compound; space group; case; theory; remark; result; experimental value
dipotassium magnesium dicarbonate; R3̄m; -; optB86b-vdW; -; "a-axis length 5.178 angstrom; c-axis lattice parameter 17.056 angstrom"; a = 5.155, c = 17.31 Å (298 K, synchrotron powder XRD)
MgCu2-type HfMo₂; -; -; HSE06; -; net magnetic moment μ 0.08 μB per atom; -
aluminium; -; -; r2SCAN; -; bulk modulus 94 GPa; bulk modulus = 75 GPa (adiabatic)
rock-salt RbF; Fm-3m; on the r2SCAN structure; PBE0; -; computed VBM–CBM gap 8.41 eV; band gap = 10.3 eV (NaCl structure)
Cs2CdGe3S8; P212121; -; vdW-DF3-opt2; -; "a-axis length 7.410 angstrom; lattice constant b 12.156 angstrom; c-axis lattice parameter 17.142 angstrom"; a = 7.419, b = 12.51, c = 17.084 Å (293 K, diffraction, on the paper's own axes)
Re2C; P63/mmc; -; PBE; -; volume per atom 11.7 A^3/atom; -
BaCoF4; Cmc21; -; revPBE; -; enthalpy of formation -2.72 eV/atom; -
perovskite potassium trifluorocobaltate(II); -; -; r2SCAN+rVV10; in its own antiferromagnetic order; net magnetic moment μ 0.00 μB per atom; -